| Compound | Symmetry | Case | Theory | Remark | Result | lab value |
|---|---|---|---|---|---|---|
| Li2MnCl4 | Fmmm, #69 | - | PBEsol | - | maximum local spin moment 4.529 μB | - |
| ScGaN2 | R-3m | - | PBE+D2 | - | average high-frequency dielectric constant 9.043 | - |
| TiCr2Ge6 | C222, #21 | -1.5% biaxial strain in the (001) plane | PBEsol | - | maximum local spin moment 1.149 μB | - |
| CdZnO2 | Cm, #8 | +2% biaxial strain in the (001) plane | PET-MAD-S 1.6 (machine-learned potential) | - | strain-induced change in total energy 2.063 meV per atom; mean in-plane normal stress in the tension-positive convention 1.157 GPa | - |
| CdZnSeTe | P3m1, #156 | -4.5% uniaxial strain along [1-100], other dimensions held | PBE | - | calculated bandgap energy 0.6 eV | - |
| C15 MgZn2 | Fd-3m, #227 | - | PET-MAD-S 1.6 (machine-learned potential) | - | lowest optical-branch frequency at the BZ center (negative for an imaginary mode) 75.25 1/cm | - |
| ScN | P63mc, #186 | on the lattice of GaN | HSE06 | - | calculated lowest direct band-gap energy E_dir 4.377 eV | unstrained ScN (rock-salt, Fm-3m): smallest direct gap 2.1 eV |
| Sc5In2N7 | C2/m, #12 | - | PET-OMat-S (machine-learned potential) | - | VRH shear modulus G 118.5 GPa; Hill-averaged Young's modulus 292.2 GPa; Poisson's ratio (Hill) 0.233; longitudinal wave velocity of the polycrystalline aggregate 7.879 km/s; transverse acoustic velocity vT in polycrystalline form 4.650 km/s; ΘD (elastic) 670.9 K | - |
| Co3Pd | C2/m, #12 | +1.5% biaxial strain in the (001) plane, other dimensions held | PBEsol | - | net magnetization 1.4 μB per atom | - |
| BiFeTa2O8 | Cm, #8 | - | PBE+U | doubtful | electron effective mass 2.14 m0 | - |
| Ca3AsSb | Pm-3m, #221 | +2.4% uniaxial strain along [110] | PBEsol | - | V/N 32 Å³ per atom | - |
| zinc-blende BP | F-43m | - | PBE | - | bulk elastic modulus 161 GPa | bulk modulus 179 GPa (cubic zinc-blende, single crystal, 300 K, single-crystal synchrotron XRD in diamond anvil cell) |
| TiFeCl6 | - | two-dimensional structure | PBEsol | - | average distance from each atom to its closest neighbor 2.360 Å; thickness t measured between outermost atomic centres 2.741 Å; cell length a 6.005 Å; mean distance d_avg of the 6 nearest atoms from the Ti site 2.353 Å | - |
| ScTaB2 | Pmn21, #31 | +1.5% biaxial strain in the (010) plane, other dimensions held | PBEsol | - | mean density of states in a window of roughly ±0.2 eV centred on EF 0.528 states/eV per atom; strain-induced change in total energy 8.335 meV per atom; mean in-plane normal stress in the tension-positive convention 7.408 GPa | - |
| Zr2MoWSi8 | C222, #21 | - | PBE | - | E_f -0.4 eV/atom | - |
| CoBr2 | P-3m1, #164 | - | LDA | - | net magnetization 1.0 μB per atom | - |
| SrRuO3 | Imma, #74 | +1.5% biaxial strain in the (001) plane | CHGNet 0.3.0 (machine-learned potential) | - | strain-induced change in total energy 3.002 meV per atom; mean in-plane normal stress in the tension-positive convention 2.551 GPa | - |
| delta3-MoN | - | +1% biaxial strain in the (0001) plane | PBE | doubtful: the average over energy may be far from the value at the Fermi level itself, and can even change the other way | mean density of states in a window of roughly ±0.4 eV centred on EF 0.399 states/eV per atom | - |
| B2 CoFe | - | - | RPBE | - | V/N 12 Å³ per atom | volume 11.66 Å³/atom (diffraction) |
| TaSiGe2 | P-4m2 | - | PBEsol | - | mean density of states in a window of roughly ±0.2 eV centred on EF 0.755 states/eV per atom | - |
| Zn2HgTe3 | I-4m2, #119 | - | PET-OMat-S (machine-learned potential) | - | second-order elastic constant C44 26.00 GPa; Poisson's ratio (Hill) 0.296; longitudinal wave velocity of the polycrystalline aggregate 3.195 km/s; transverse acoustic velocity vT in polycrystalline form 1.719 km/s; ΘD (elastic) 180.2 K | - |
| AlN | P63/mmc | started as NiAs type | r²SCAN | - | bulk elastic modulus 262 GPa | AlN (P63mc): bulk modulus 200 GPa (polycrystal, ultrasonic) |
| PbH2 | P42/mnm | at 16 GPa | PBE+D3(BJ) | - | mean density of states in a window of roughly ±0.2 eV centred on EF 0.131 states/eV per atom | - |
| BiSbTe3 | P2/m | +3% uniaxial strain along [010] | vdW-DF-cx | - | uniaxial stress (+ tensile, − compressive) 1.296 GPa | - |